Benchmark for SrLuCuS3 (Cmcm)

### Volume
| source | value | notes |
|---|---|---|
| r2SCAN+SOC | 21.03 Å³/atom | calculated |
| MACE-MPA-0 (machine-learned potential) | 21.06 Å³/atom | calculated |
| DFT-LDA | 19.59 Å³/atom | calculated |
| DFT (r2SCAN) | 21.05 Å³/atom | calculated |
| HSE03 | 21.28 Å³/atom | calculated |
| PET-OMAD-S (machine-learned potential) | 20.39 Å³/atom | calculated |
| BLYP | 22.76 Å³/atom | calculated |
| DFT (PBE) | 21.35 Å³/atom | calculated |
| hybrid DFT (HSE06) | 21.24 Å³/atom | calculated |
| DFT (PBEsol) | 20.32 Å³/atom | calculated |
| r2SCAN+rVV10 | 20.71 Å³/atom | calculated |
| HSEsol | 20.52 Å³/atom | calculated |
| AM05 | 20.52 Å³/atom | calculated |
| lab | 21.15 Å³/atom | 298 K, diffraction |